Calculated properties

compound  space group  case  functional  remark  result  experiment
calcium metaniobate  No. 12  -  DFT (PBEsol)  -  calculated electronic band gap 3.65 eV  -
KAu2PSe4  I222  at 3 GPa  HSE06 hybrid DFT  -  calculated Eg^dir 1.200 eV  -
MgZn2SSe2  No. 44  -  r2SCAN meta-GGA  -  ΔEf -1.09 eV per atom  -
TaNbP2  Pmm2  -1.5% biaxial strain in the (010) plane  optPBE-vdW  -  volume per atom 15.9 Å3/atom  -
YInGa2N4  No. 82  -  PET-MAD-S 1.6 (machine-learned potential)  -  ΔEf -0.72 eV per atom  -
In2SnSi3O11  P1  -  HSE06+D3(BJ)  -  calculated Eg^dir 4.130 eV; directionally averaged hole effective mass (harmonic mean) 4.927 m₀; GH 32.34 GPa; Young's modulus E in the Hill approximation 81.70 GPa; isotropic Poisson ratio (VRH) 0.263  -
Pb3SnO6  No. 148  -  DFT-LDA  -  calculated electronic band gap 0.87 eV  -
BaPb2S3  No. 164  -  GLLB-SC  doubtful  directionally averaged hole effective mass (harmonic mean) 0.369 m₀  -
1T-tin diselenide  -  under uniaxial strain of +2.25% in the [1-100] direction  r2SCAN+D3(BJ)  -  calculated electronic band gap 0.78 eV  unstrained SnSe2 (P-3m1): band gap = 1.05 eV (approximate value)
Y2Sc2Se3S  No. 6  -2% biaxial strain parallel to (001)  DFT-LDA  -  volume per atom 19.8 Å3/atom  -
MgHgZn2Te3Se  No. 8  -  HSE06 hybrid DFT  -  speed of sound (longitudinal, polycrystalline) 3.536 km s⁻¹; polycrystalline transverse sound velocity 1.838 km s⁻¹; θD from elastic constants 197.1 K  -
SrPbWO6  No. 149  -  DFT (PBEsol)  -  calculated electronic band gap 1.51 eV  -
NbTaMo4  No. 35  -  r2SCAN meta-GGA  -  mass density 11.15 g/cm^3; ⟨dNN⟩ 2.737 Å; lattice constant a 3.192 Å; b-axis lattice constant 4.558 Å; unit-cell edge length c 13.46 Å; mean bond length between the Ta site and its 8 nearest neighbours 2.779 Å  -
Ca4Pt  Pm-3m  -  PET-OMat-S (machine-learned potential)  without LO-TO splitting  ω_max(Γ) 220 cm^-1  -
La3AuGa2  P4/mmm  -1.5% biaxial strain in the (001) plane  WC  -  near-Fermi-level density of states (DOS, window half-width ≈ 0.2 eV) 0.986 states/eV per atom  -
Rb2Ag2ThS4  No. 12  -  DFT (PBEsol)  without LO-TO splitting  ω_max(Γ) 283 cm^-1  -
C5Sn3  R3m  -  r2SCAN meta-GGA  -  volume per atom 13.9 Å3/atom  -
CaSrGe  No. 216  -  TASK  -  average electron effective mass 0.51 m₀  -
normal spinel magnesium orthotitanate  No. 227  -  DFT (PBEsol)  -  calculated Eg^dir 4.499 eV  -
AsNbO4  No. 88  -  SevenNet-0 (machine-learned potential)  -  ΔEf -1.72 eV per atom  -
BiSeO  No. 139  -  r2SCAN meta-GGA  -  average electron effective mass 0.28 m₀  -
AlInGa2As3Sb  No. 38  +1.5% biaxial strain parallel to (001)  DFT (PBEsol)  -  frequency of the lowest Γ-point optical mode (negative values denote imaginary frequencies) 27.85 cm^-1  -
TiW2Ir  No. 131  -  LAK  -  near-Fermi-level density of states (DOS, window half-width ≈ 0.2 eV) 0.859 states/eV per atom  -
Ni6Ga4MgAl  No. 139  -  BLYP  doubtful: it includes the strain energy of another functional's geometry  ΔEf -0.27 eV per atom  -
PtNiCuAl2  No. 8  -  DFT (PBEsol)  -  volume per atom 14.3 Å3/atom  -
calcium zirconate  No. 221  in the CaGeO3 lattice  r2SCAN meta-GGA  without LO-TO splitting  ω_max(Γ) 1061 cm^-1  -
Cd3HgZn2Te6  No. 8  -  DFT (PBEsol)  -  volume per atom 32.0 Å3/atom  -
Au2MgSiO4  C2/m  -  r2SCAN meta-GGA  -  mean bond length between the Au site and its 2 nearest neighbours 2.105 Å  -
ZrMoN  No. 129  -  HSE06 hybrid DFT  -  elastic stiffness coefficient c33 462.0 GPa; elastic stiffness coefficient c44 125.9 GPa; isotropic Poisson ratio (VRH) 0.258; speed of sound (longitudinal, polycrystalline) 7.524 km s⁻¹; polycrystalline transverse sound velocity 4.295 km s⁻¹; θD from elastic constants 600.5 K  -
D022 VNi3  No. 139  under uniaxial strain of +0.8% in the [001] direction  MEAM (force field)  -  volume per atom 12.0 Å3/atom  unstrained VNi3 (I4/mmm): volume = 11.14 Å³/atom (diffraction)
NaCaLaF6  P3  -  DD-RSH-CAM  -  calculated electronic band gap 13.48 eV  -
La2CuSi  No. 47  -  MS-B86bl  -  volume per atom 24.7 Å3/atom  -